Computed values

With HSE03, we obtain for TaMoRhCu5 (space group Amm2) (1 + 1 superlattice) a calculated band gap of 0.00 eV. Calculations on rock-salt InAs with MACE-MPA-0 (machine-learned potential) yield a volume of 23.4 Å³/atom. Measurements on InAs (F-43m) find a volume of 27.79 Å³/atom (diffraction). With MS2, we obtain for NbMoIr2Co4 (space group Pm) (1 + 1 superlattice) a density of states within about 0.4 eV of the Fermi level of 0.807 states/eV per atom. Calculations on a sheet of GeP (two layers, parallel, P over a deeper P) with HISS yield a calculated smallest direct gap of 2.894 eV. Calculations on orthorhombic VWB4 (space group Pmmm) (1 + 1 superlattice) with HSE yield a volume of 8.2 Å³/atom. With SevenNet-0 (machine-learned potential), we obtain for BaMg2AuZn (space group I4mm) (remark: doubtful: it relaxed to a cell whose proportions differ from the given one's by over 8%) a shear modulus (Hill average) of 9.55 GPa, a Young's modulus (Hill average) of 26.20 GPa, an elastic constant C11 of 50.96 GPa, an elastic constant C12 of 22.32 GPa, an elastic constant C13 of 31.43 GPa and an elastic constant C33 of 35.26 GPa. With HSE, we obtain for tetragonal TiTaCu (space group P4/nmm) a formation energy of -0.04 eV/atom. With GGA-PBEsol, we obtain for orthorhombic Mn3Fe3Co2 (space group Pmm2) (1 + 1 superlattice) a volume of 10.0 Å³/atom. Calculations on trigonal ordered AlSb0.5As0.5 (space group P-3m1) (2 + 2 superlattice) with GGA-PBEsol yield a bulk modulus of 76 GPa. With MACE-MPA-0 (machine-learned potential), we obtain for Cr2B (space group I4/mcm) a volume of 9.4 Å³/atom. Measurements on it find a volume of 9.67 Å³/atom (diffraction). Calculations on tetragonal Pd2AgAl (space group P4/mmm) with WC yield a density of states within about 0.4 eV of the Fermi level of 0.294 states/eV per atom. Calculations on VW2Si3C6 (space group P3m1) with LDA yield a density of states within about 0.4 eV of the Fermi level of 0.420 states/eV per atom. With r²SCAN, we obtain for monoclinic TaMoIr4Co2 (space group C2) (2 + 2 superlattice) a mean distance from Mo to its 12 nearest neighbours of 2.691 Å and a mean distance from Ta to its 12 nearest neighbours of 2.708 Å. With r²SCAN, we obtain for orthorhombic V2SnSb (space group Pmma) (2 + 2 superlattice) a density of states within about 0.4 eV of the Fermi level of 0.650 states/eV per atom. Calculations on orthorhombic MgHfZrIn (space group Pmmm) (2 + 2 superlattice) with PET-OMAD-S (machine-learned potential) yield a shear modulus (Hill average) of 36.70 GPa, a Young's modulus (Hill average) of 95.87 GPa, a Poisson's ratio (Hill average) of 0.306, a longitudinal speed of sound in a polycrystal of 4.017 km/s, a transverse speed of sound in a polycrystal of 2.124 km/s and an elastic Debye temperature of 256.8 K. With GGA-PBEsol, we obtain for orthorhombic CrFeIrPt (space group Pmm2) (1 + 1 superlattice) (remark: not the ground state; doubtful) a calculated band gap of 0.00 eV. With r²SCAN, we obtain for rhombohedral HgBiAs (space group R3m) (remark: doubtful: it relaxed to a cell whose proportions differ from the given one's by over 8%) a volume of 31.7 Å³/atom. Calculations on trigonal NaCuMnTeSe (space group P3m1) (1 + 1 superlattice) with vdW-DF-C09 (remark: doubtful: it includes the strain energy of another functional's geometry) yield a formation energy of -0.29 eV/atom. With HSE, we obtain for cubic ordered Mg0.75Zn0.25Se (space group P-43m) a volume of 25.5 Å³/atom. Calculations on tetragonal Pt2AgGa (space group P4/mmm) with GGA-PBEsol yield a formation energy of -0.40 eV/atom. With PET-MAD-S 1.6 (machine-learned potential), we obtain for Lu4Sb2BiAs (space group R-3m) (1 + 1 superlattice) a volume of 26.6 Å³/atom. With GGA-PBEsol, we obtain for Cs2LaScCd2S6 (space group Amm2) (2 + 2 superlattice) a calculated band gap of 2.19 eV. Calculations on monoclinic Ti2CdAu (space group P21/m) (2 + 2 superlattice) with MACE-MPA-0 (machine-learned potential) yield a bulk modulus of 118 GPa. With optPBE-vdW, we obtain for BaPd2Ga (space group R-3m) a density of states within about 0.4 eV of the Fermi level of 0.469 states/eV per atom. Calculations on tetragonal MgSiAsP (space group P-4) (2 + 2 superlattice) with SCAN+rVV10 yield a volume of 21.8 Å³/atom. Calculations on orthorhombic Mg4ZnSiAl4 (space group Pmma) (2 + 2 superlattice) with WC yield a calculated band gap of 0.00 eV. Calculations on HfNbSi2C4 (space group Pm) (2 + 2 superlattice) with WC yield a density of states within about 0.4 eV of the Fermi level of 0.279 states/eV per atom. Calculations on orthorhombic Li2SiTe3 (space group Imm2) with optB88-vdW (remark: doubtful: it includes the strain energy of another functional's geometry) yield a formation energy of -0.57 eV/atom. With SevenNet-0 (machine-learned potential), we obtain for orthorhombic CrW3 (space group Immm) a formation energy of -0.08 eV/atom. With HSE, we obtain for hexagonal BaZrAs2 (space group P63/mmc) a density of states within about 0.4 eV of the Fermi level of 0.125 states/eV per atom. Calculations on Ba2La2Cu2Se3S3 (space group P-1) (2 + 2 superlattice) with r²SCAN (remark: doubtful) yield a hole mass (harmonic mean over directions) of 1.561 m_e. Calculations on orthorhombic Ag3Au3Sn2 (space group Pmn21) (2 + 2 superlattice) with r²SCAN yield a density of 12.50 g/cm³, a mean distance to the nearest neighbour of 2.886 Å, a lattice constant a of 9.367 Å, a lattice constant b of 6.462 Å, a lattice constant c of 5.057 Å and a mean distance from Ag to its 12 nearest neighbours of 3.006 Å.